Simulation summary

At the PW91 level, Ru (#63) shows a mean density of states in a window of roughly ±0.4 eV centred on E_F of 0.859 states/eV per atom.
According to rev-vdW-DF2, a neutral Y interstitial in YTiGe (P4/nmm) (24-atom cell) has a mean density of states in a window of roughly ±0.4 eV centred on E_F of 0.926 states/eV per atom.
According to DFT-LDA, a neutral Ta_i center in WTaS3Se (#156) (24-atom cell) has a mean density of states in a window of roughly ±0.4 eV centred on E_F of 0.320 states/eV per atom.
At the DFT (PBEsol) level, Ge substituting for Si (site 5 of 5) in Mo2Pt4NiSi5 (Pm) (1 in 10) shows a mean density of states in a window of roughly ±0.4 eV centred on E_F of 0.467 states/eV per atom.
At the DFT-LDA level, a Sb_Ge center (next to 4 Ge) in Ge3C (#164) (1 in 24) shows a mean density of states in a window of roughly ±0.4 eV centred on E_F of 0.193 states/eV per atom.
At the AM05 level, Al (remark: doubtful: the k-mesh, or the interpolation on it, may be too coarse) shows a mean density of states in a window of roughly ±0.4 eV centred on E_F of 0.414 states/eV per atom.
According to PBE+SOC, LiFeP (#129) has a mean density of states in a window of roughly ±0.4 eV centred on E_F of 0.491 states/eV per atom.
At the DFT (PBEsol) level, SnGeSi (#156) shows a mean density of states in a window of roughly ±0.4 eV centred on E_F of 0.056 states/eV per atom.
At the DFT (PBE) level, TiZnGa2 (#123) shows a mean density of states in a window of roughly ±0.4 eV centred on E_F of 0.336 states/eV per atom.
At the DFT (PBE) level, a P_C center (3-fold site) in WSiC2 (#160) (7.14% P) shows a mean density of states in a window of roughly ±0.4 eV centred on E_F of 0.395 states/eV per atom.
According to DFT (PBEsol), a two-dimensional (2D) nanosheet of Ta2Nb2TeSe7 has a mean density of states in a window of roughly ±0.4 eV centred on E_F of 0.540 states/eV per atom.
According to PBE+D3(BJ), a neutral Se_S center in NbMoSSe3 (#156) (24-atom cell) (remark: doubtful) has a mean density of states in a window of roughly ±0.4 eV centred on E_F of 0.386 states/eV per atom.
According to DFT (PBE), a Br_S center (next to 3 Zr) in ZrMoS4 (#187) (1 in 16) (remark: doubtful) has a mean density of states in a window of roughly ±0.4 eV centred on E_F of 0.259 states/eV per atom.
According to RPBE, LiMnAs (#129) has a mean density of states in a window of roughly ±0.4 eV centred on E_F of 0.162 states/eV per atom and a max. atomic spin moment m_s of 3.511 μ_B. Measurements on it find an ordered moment of 3.72 μB (tetragonal, antiferromagnetic, for Mn, 1.6 K, neutron powder diffraction).
At the DFT (PBE) level, an Al_Si center in NiSi (#59) (6.25% Al) shows a mean density of states in a window of roughly ±0.4 eV centred on E_F of 0.250 states/eV per atom.
At the AM05 level, a Sb_Si center (next to 4 Ge, 5 Ni and 1 Pt) in Pt2Ni2GeSi3 (#99) (under -2% of biaxial strain in the (001) plane, 1 in 12) shows a mean density of states in a window of roughly ±0.4 eV centred on E_F of 0.350 states/eV per atom.
According to rev-vdW-DF2, a Sb_Ta center in ZrTaTe4 (#164) (1 in 4) has a mean density of states in a window of roughly ±0.4 eV centred on E_F of 0.399 states/eV per atom.
At the DFT-LDA level, a neutral Pd_Co center in CoPdTe4 (#10) (under -1.6% of biaxial strain in the (001) plane ({10-10} on the underlying hexagonal axes), 24-atom cell) shows a mean density of states in a window of roughly ±0.4 eV centred on E_F of 0.434 states/eV per atom.
According to DFT (PBEsol), a Fe_Ni center (6-fold site) in CaCu5-type YNi5 (10% Fe) has a mean density of states in a window of roughly ±0.4 eV centred on E_F of 1.127 states/eV per atom, a spin polarization near the Fermi level of -35.50 %, a net spin magnetisation per cell of 5.058 μ_B and a max. atomic spin moment m_s of 2.496 μ_B.
At the vdW-DF-cx level, ZrTa4C5 (#87) shows a mean density of states in a window of roughly ±0.4 eV centred on E_F of 0.299 states/eV per atom.
According to LAK, a Zr_La center in LaB6 (#221) (1 in 4) has a mean density of states in a window of roughly ±0.4 eV centred on E_F of 0.127 states/eV per atom.
According to DFT (PBEsol), a neutral V_Mg center (6-fold site) in MgZn (#194) (36-atom cell) (remark: doubtful) has a mean density of states in a window of roughly ±0.4 eV centred on E_F of 0.309 states/eV per atom.
According to DFT (PBEsol), TiWO4 (#7) has a mean density of states in a window of roughly ±0.4 eV centred on E_F of 0.468 states/eV per atom.
At the DFT (PBE) level, GeSi9C2 (#6) shows a mean density of states in a window of roughly ±0.4 eV centred on E_F of 0.086 states/eV per atom.